Q: What does r2SCAN+rVV10 give for BiLi5S4 (No. 160)?
A: The volume is 18.4 Å³ per atom.

Task: estimate the DFT (r2SCAN) result for CuBO2 (No. 166).
Answer: volume 7.5 Å³ per atom

Task: estimate the r2SCAN+rVV10 result for Li4MnNH3 (Pmmn).
Answer: volume 8.8 Å³ per atom

Task: estimate the DFT-PBE result for BeMnF4 (Cmcm).
Answer: volume 12.7 Å³ per atom

Q: What does DFT (r2SCAN) give for AlMnZr (No. 63)?
A: The volume is 17.2 Å³ per atom.

Q: What does DFT (r2SCAN) give for KMn2F6 (Fm-3m)?
A: The volume is 14.3 Å³ per atom.

Task: estimate the DFT (r2SCAN) result for GdCa2NaS4 (No. 139).
Answer: volume 22.9 Å³ per atom

Task: estimate the r2SCAN+U result for MnK2F6 (No. 225).
Answer: volume 14.9 Å³ per atom

Task: estimate the DFT (r2SCAN) result for Hg13Cs3 (No. 225).
Answer: volume 39.8 Å³ per atom

Task: estimate the DFT (r2SCAN) result for BaFe2P2O8 (No. 2).
Answer: volume 12.3 Å³ per atom

Q: What does r2SCAN+D3 give for Ca(OH)Cl·H2O (No. 8)?
A: The volume is 12.5 Å³ per atom.

Q: What does DFT (r2SCAN) give for TlSr2Rb (No. 225)?
A: The volume is 40.1 Å³ per atom.

Task: estimate the DFT (r2SCAN) result for ScBi2O4Br (No. 123).
Answer: volume 16.5 Å³ per atom

Q: What does DFT (r2SCAN) give for Cr3KAs3 (No. 11) (no spin)?
A: The volume is 21.2 Å³ per atom.

Task: estimate the DFT (r2SCAN) result for BiMgK (No. 129).
Answer: volume 33.6 Å³ per atom

Task: estimate the r2SCAN+rVV10 result for Hg2TaBr6 (P-1).
Answer: volume 29.9 Å³ per atom

Task: estimate the DFT (r2SCAN) result for SrRh6Tl4 (P-6m2).
Answer: volume 19.7 Å³ per atom

Task: estimate the DFT-PBE result for NiLi3As2 (No. 224).
Answer: volume 16.1 Å³ per atom

Q: What does DFT (r2SCAN) give for Pt2MnZnO6 (No. 65)?
A: The volume is 10.9 Å³ per atom.

Q: What does r2SCAN+rVV10 give for TlAs4O6I (No. 191)?
A: The volume is 18.4 Å³ per atom.

In experiments on PtLi2 (P6/mmm), the volume is 13.46 Å³/atom (diffraction).
Task: estimate the DFT (r2SCAN) result for PtLi2 (No. 191).
Answer: volume 13.3 Å³ per atom

Q: What does HSEsol give for BeBaSi2Te6 (No. 5)?
A: The volume is 33.7 Å³ per atom.

Task: estimate the DFT-PBE result for Cs4BiCl (I41/a).
Answer: volume 62.7 Å³ per atom

Q: What does DFT (r2SCAN) give for Cs2GaSbF6 (C2/m) (no spin)?
A: The volume is 22.0 Å³ per atom.